At the BEEF-vdW level, Na₂BrCl in Cmmm shows a computed smallest direct gap of 4.357 eV.
At the MACE-MPA-0 (machine-learned potential) level, CaMg₂S₃ in Immm shows a polycrystalline shear modulus in the Voigt-Reuss-Hill approximation of 42.50 GPa, a Young's modulus (Voigt–Reuss–Hill average) of 105.0 GPa, a ν_H of 0.235, a polycrystalline longitudinal sound velocity of 6.868 km s⁻¹, a transverse acoustic velocity v_T in polycrystalline form of 4.043 km s⁻¹ and a θ_D from elastic constants of 494.1 K.
According to SCAN+rVV10, RhCoP in F-43m has a computed E_gap of 0.0 eV.
According to GGA-PBEsol, RbNCO in R3m has an E_form of -1.0 eV/atom.
At the DFT-LDA level, orthorhombic Sb₂Se₃ in Pnma shows an average volume per atom of 26 A^3/atom. Experiment gives it a volume of 26.92 Å³/atom (diffraction).
At the MS2 level, Ru2CoAl3 in P4/mmm shows a DOS near E_F (about ±0.2 eV) of 0.602 states/eV per atom.
At the GGA-PBEsol level, BaCu2In in R-3m (remark: doubtful) shows a c-axis unscreened plasma energy of 2.654 eV and a c-axis resistivity scaling figure of merit (ρ_0λ) of 33.86 10⁻¹⁶ Ω m².
At the PBE0 level, LaTlSeTe in R3m shows a computed E_gap of 2.5 eV.
According to HSE, ScHfTi₂O₄ in P2/m has a computed E_gap of 0.0 eV.
According to r²SCAN, Ba2Zn4Bi3P in C222 (+3% biaxial strain in the (001) plane) has an average volume per atom of 27 A^3/atom.
According to GGA-PBEsol, ZrRhBi in F-43m (remark: doubtful) has an average ε_∞ of 18.84 and a static refractive index n(0) averaged over directions of 4.341.
According to HISS, IrRh₂Zn in I-4m2 has a computed E_gap of 0.0 eV.
At the GGA-PBEsol level, FeSeS in Pmn2₁ (remark: doubtful) shows an average ε_∞ of 23.05 and a static refractive index n(0) averaged over directions of 4.801.
According to GGA-PBEsol, Cd₃ZnSeTe₃ in R3m has a harmonic average of the effective mass of holes over crystal directions of 0.141 mₑ, a polycrystalline shear modulus in the Voigt-Reuss-Hill approximation of 16.00 GPa, a Young's modulus (Voigt–Reuss–Hill average) of 42.92 GPa, a C11 of 69.73 GPa and a C12 of 33.29 GPa.
At the r²SCAN level, Ag₂ZnPbTe₄ in I-42m (under an applied pressure of 3 GPa) shows a lowest optical phonon frequency at Γ (imaginary shown as negative) of 22.19 1/cm.
According to r²SCAN, SrIn₅ in P6/mmm (remark: without LO-TO splitting) has a highest optical phonon frequency at Γ of 126 1/cm.
According to HSE, Cu₂Ga₃ in P-3m1 (+1.5% axial strain in the [0001] direction) has a lowest optical phonon frequency at Γ (imaginary shown as negative) of 84.95 1/cm.
At the revTPSS level, Ba₃AlO in Pm-3m shows a DOS near E_F (about ±0.2 eV) of 0.998 states/eV per atom.
At the HISS level, MgHf₃As₄ in Pm-3m shows a computed E_gap of 0.0 eV.
According to HSE, BaFe₂PAs in I4mm has a C33 of 100.8 GPa, a C44 of 51.54 GPa, a ν_H of 0.238, a polycrystalline longitudinal sound velocity of 5.083 km s⁻¹, a transverse acoustic velocity v_T in polycrystalline form of 2.982 km s⁻¹ and a θ_D from elastic constants of 374.2 K.
At the r²SCAN level, ZrMoN2 in P-6m2 (remark: doubtful: it includes the strain energy of another functional's geometry) shows an E_form of -1.0 eV/atom.
At the MACE-MPA-0 (machine-learned potential) level, Hf₃TiPd₂ in P4mm (-0.8% isotropic strain within the (001) plane) shows an elastic strain energy of 0.847 meV atom⁻¹ and a ⟨σ_∥⟩ (tension positive) of -0.914 GPa.
According to r²SCAN, Sr₃GeO₅ in P-43m (in the unit cell of Ba₃GeO₅) has a computed smallest direct gap of 2.556 eV.
At the HSE06+D3(BJ) level, Hf2PtTe6 in P-3m1 shows a DOS near E_F (about ±0.2 eV) of 0.202 states/eV per atom.
At the r²SCAN level, CoNiCuSn₂ in P3m1 (-1% isotropic strain within the (11-20) plane) shows a unit-cell parameter a of 4.153 angstrom, a lattice constant c of 5.096 angstrom, a theoretical density of 9.049 g cm⁻³, a mean NN distance of 2.491 angstrom, a minimum first-shell distance around Cu of 2.541 angstrom and a longest Cu bond length in the first coordination shell of 2.898 angstrom.
At the r²SCAN level, wurtzite GaN (applied [1-100]–[11-20] shear of +2.25%) shows a computed smallest direct gap of 2.281 eV. Measurements on unstrained GaN (wurtzite, P63mc) find a band gap of 3.39 eV (298 K).
According to MACE-MPA-0 (machine-learned potential), La2HfZrO7 in Cm has an average volume per atom of 19 A^3/atom.
According to GGA-PBEsol, Co₂Pt₃Cu in P4/mmm has a DOS near E_F (about ±0.4 eV) of 0.978 states/eV per atom, a spin polarisation near the Fermi level of -44.46 % and a largest on-site spin moment of 1.926 μB.
At the HSE level, W₂Mo in P4/mmm shows a DOS near E_F (about ±0.2 eV) of 0.395 states/eV per atom.
At the HSE level, Cs₂Sn₂Cl₅I in Amm2 (+2% isotropic strain within the (001) plane) shows an average volume per atom of 40 A^3/atom.
At the vdW-DF3-opt2 level, BeAu₂GeO₄ in I-4 shows an average volume per atom of 12 A^3/atom.
At the GGA-PBEsol level, Pd₂B in Pnnm (uniaxial strain ∥ [001]: +2%, transverse dimensions constant) (remark: without LO-TO splitting) shows a highest optical phonon frequency at Γ of 569 1/cm.